DFT results

1. orthorhombic Hg6Mg2Sr (Immm): r²SCAN maximum first-shell bond length around mercury 3.873 Å
2. chalcopyrite As2MgSi (I-42d): GW (G₀W₀@r²SCAN) strong-absorption onset (α = 10 μm⁻¹) 2.954 eV, reflectance R at λ = 589 nm 28.20 %, refractive index at a wavelength of 589 nm 3.265, k (589 nm) 0.001, refractive index at a wavelength of 193 nm 1.777, k (193 nm) 2.441
3. delta-MoN (P63mc): GGA-PBEsol V/N 9.8 Å³/atom; vs experiment: volume 10.01 Å³/atom (diffraction)
4. CaCuO2 (Cmmm): PBEsol+DMFT largest long-lived d-shell local moment in the paramagnetic state 0.775 μB, maximum short-time (τ = 0) d-shell moment 0.913 μB
5. trigonal FGaS (P3m1), at 1 GPa: AK13 m_h* (harmonic average over directions) 2.328 m₀
6. orthorhombic AgCu2GaS4 (Pmn21), -1% axial strain in the [001] direction: GGA-PBEsol V/N 18.7 Å³/atom
7. monoclinic N6Ta5Zr3 (C2/m): r²SCAN+SOC V/N 12.5 Å³/atom
8. orthorhombic Hf3In3Ti2 (Immm), shear strain of +1.2% between the [001] and [100] directions: optB88-vdW N(E) within ~0.2 eV of E_F 0.821 states/eV per atom